Calculated properties

r²SCAN run on Mg2Zn2SnGeO8 in C2/m finished: wavenumber of the lowest-lying optical phonon at the Brillouin zone centre (negative if imaginary) = 131.8 cm^-1
PBEsol run on MgScTa in I4mm finished: wavenumber of the lowest-lying optical phonon at the Brillouin zone centre (negative if imaginary) = 141.8 cm^-1, ρab (phonon-limited, 300 K) = 42.74 μΩ cm, phonon-induced electrical resistivity in the c direction at room temperature = 78.08 μΩ cm, EPC constant λ = 0.401, electronic mean free path ℓ at room temperature = 7.698 nm
HSE06+D3(BJ) run on SiCl4 in C2/c, pressure: 3 GPa finished: wavenumber of the lowest-lying optical phonon at the Brillouin zone centre (negative if imaginary) = 64.06 cm^-1
GFN1-xTB (tight binding) run on Mo3S4SeTe in Cm (remark: doubtful: it relaxed to a cell whose proportions differ from the given one's by over 8%) finished: wavenumber of the lowest-lying optical phonon at the Brillouin zone centre (negative if imaginary) = 79.26 cm^-1
PBEsol run on LiTl4Br3I2 in C2/m finished: wavenumber of the lowest-lying optical phonon at the Brillouin zone centre (negative if imaginary) = -100.8 cm^-1, one-third of the trace of the high-frequency dielectric tensor = 5.403, long-wavelength refractive index n∞ averaged over polarisation directions = 2.324
PBEsol run on MgCaO2 in R-3m finished: wavenumber of the lowest-lying optical phonon at the Brillouin zone centre (negative if imaginary) = 208.0 cm^-1, one-third of the trace of the high-frequency dielectric tensor = 3.684, long-wavelength refractive index n∞ averaged over polarisation directions = 1.919, birefringence (ne − no) = -0.005
PBEsol run on B3GaAlSb5 in R3m finished: wavenumber of the lowest-lying optical phonon at the Brillouin zone centre (negative if imaginary) = 38.30 cm^-1
SevenNet-l3i5+D3(BJ) (machine-learned potential) run on CsAcS2 in P6_3/mmc finished: wavenumber of the lowest-lying optical phonon at the Brillouin zone centre (negative if imaginary) = 29.97 cm^-1
PBEsol run on ordered Mg0.5Hg0.5O in R-3m finished: wavenumber of the lowest-lying optical phonon at the Brillouin zone centre (negative if imaginary) = 134.7 cm^-1, one-third of the trace of the high-frequency dielectric tensor = 5.399, long-wavelength refractive index n∞ averaged over polarisation directions = 2.324, birefringence (ne − no) = 0.318
PBEsol run on InVO2 in R-3m, shear strain of +1.5% between the [0001] and [1-100] directions finished: wavenumber of the lowest-lying optical phonon at the Brillouin zone centre (negative if imaginary) = 51.62 cm^-1
r²SCAN run on MnGe in P2_13 finished: wavenumber of the lowest-lying optical phonon at the Brillouin zone centre (negative if imaginary) = 112.7 cm^-1
PET-MAD-S 1.6 (machine-learned potential) run on ordered In0.75Ga0.25As0.75Sb0.25 in Pmm2 finished: wavenumber of the lowest-lying optical phonon at the Brillouin zone centre (negative if imaginary) = 45.86 cm^-1
PET-OMat-S (machine-learned potential) run on ordered In0.8Al0.2N in R3m, [1-100] axis strained by -4.5%, remaining dimensions unchanged finished: wavenumber of the lowest-lying optical phonon at the Brillouin zone centre (negative if imaginary) = 51.74 cm^-1
PBEsol run on MgNaAgSnS4 in I-4, +0.8% axial strain in the [001] direction finished: wavenumber of the lowest-lying optical phonon at the Brillouin zone centre (negative if imaginary) = 48.18 cm^-1, one-third of the trace of the high-frequency dielectric tensor = 5.636, long-wavelength refractive index n∞ averaged over polarisation directions = 2.374
PBEsol run on RuPtCoNi5 in P4/mmm finished: wavenumber of the lowest-lying optical phonon at the Brillouin zone centre (negative if imaginary) = 112.9 cm^-1
r²SCAN run on Si6GeC5 in P31m finished: wavenumber of the lowest-lying optical phonon at the Brillouin zone centre (negative if imaginary) = 192.3 cm^-1
r²SCAN+D3(BJ)-ATM run on rutile TiO2 in P4_2/mnm, shear strain of +5.4% between the [110] and [001] directions finished: wavenumber of the lowest-lying optical phonon at the Brillouin zone centre (negative if imaginary) = -83.68 cm^-1, one-third of the trace of the high-frequency dielectric tensor = 7.018, long-wavelength refractive index n∞ averaged over polarisation directions = 2.649; vs experiment: unstrained TiO2 (rutile, P42/mnm): electronic permittivity 7, refractive index 2.9 (larger of the two principal indices)
HSEsol run on Co2InGe2 in P-3m1 finished: wavenumber of the lowest-lying optical phonon at the Brillouin zone centre (negative if imaginary) = 94.93 cm^-1
HSE06 run on SrTi2C2 in I4/mmm finished: wavenumber of the lowest-lying optical phonon at the Brillouin zone centre (negative if imaginary) = 26.93 cm^-1
r²SCAN run on Zr4RuCu in Cmmm, +0.5% biaxial strain in the (100) plane finished: wavenumber of the lowest-lying optical phonon at the Brillouin zone centre (negative if imaginary) = 97.02 cm^-1
r²SCAN run on AlB6N4P3 in R3m, +1.5% biaxial strain in the (0001) plane finished: wavenumber of the lowest-lying optical phonon at the Brillouin zone centre (negative if imaginary) = 107.9 cm^-1
PET-OMAD-S (machine-learned potential) run on YPtAl in P-62m finished: wavenumber of the lowest-lying optical phonon at the Brillouin zone centre (negative if imaginary) = 81.37 cm^-1
rVV10 run on ordered In0.5Ga0.5Se0.75Te0.25 in Cm, +2% (100) biaxial strain, out-of-plane dimension fixed finished: wavenumber of the lowest-lying optical phonon at the Brillouin zone centre (negative if imaginary) = 40.16 cm^-1
N12 run on SrAuP in P63/mmc, on the lattice of SrAuAs finished: wavenumber of the lowest-lying optical phonon at the Brillouin zone centre (negative if imaginary) = 37.00 cm^-1
AM05 run on Ti2CuSn in P4/mmm finished: wavenumber of the lowest-lying optical phonon at the Brillouin zone centre (negative if imaginary) = 133.1 cm^-1
r²SCAN run on delafossite CuInO2 in R-3m, +3.6% shear strain between [11-20] and [1-100] finished: wavenumber of the lowest-lying optical phonon at the Brillouin zone centre (negative if imaginary) = 126.9 cm^-1
PBEsol run on ordered Sc0.25In0.25Al0.5N in R-3m, pressure: 7.5 GPa finished: wavenumber of the lowest-lying optical phonon at the Brillouin zone centre (negative if imaginary) = 123.6 cm^-1, 300 K lattice thermal conductivity (LTC) transverse to the c axis = 19.02 W m⁻¹ K⁻¹
MACE-MPA-0 (machine-learned potential) run on Ga2AlN2P in Imm2 finished: wavenumber of the lowest-lying optical phonon at the Brillouin zone centre (negative if imaginary) = 129.2 cm^-1
PBEsol run on ordered In0.5Ga0.5P0.25Sb0.75 in Cm, pressure: 6 GPa finished: wavenumber of the lowest-lying optical phonon at the Brillouin zone centre (negative if imaginary) = 22.93 cm^-1
PBEsol run on LiGaO2 in I4_1/amd finished: wavenumber of the lowest-lying optical phonon at the Brillouin zone centre (negative if imaginary) = 172.8 cm^-1, average lattice thermal conductivity at room temperature = 8.768 W m⁻¹ K⁻¹, 300 K lattice thermal conductivity (LTC) transverse to the c axis = 8.877 W m⁻¹ K⁻¹, isotopically pure lattice thermal conductivity κ_pure at room temperature, averaged over x, y and z = 8.805 W m⁻¹ K⁻¹; vs experiment: LiGaO2 (Pna21): thermal conductivity 17 W/(m K) (single crystal, 295 K, 3-omega)
PBEsol run on FeIr2Rh in I-4m2, at 2 GPa finished: wavenumber of the lowest-lying optical phonon at the Brillouin zone centre (negative if imaginary) = 140.4 cm^-1
PBEsol run on ordered W1.5Mo1.5Rh in P-4m2 finished: wavenumber of the lowest-lying optical phonon at the Brillouin zone centre (negative if imaginary) = 101.5 cm^-1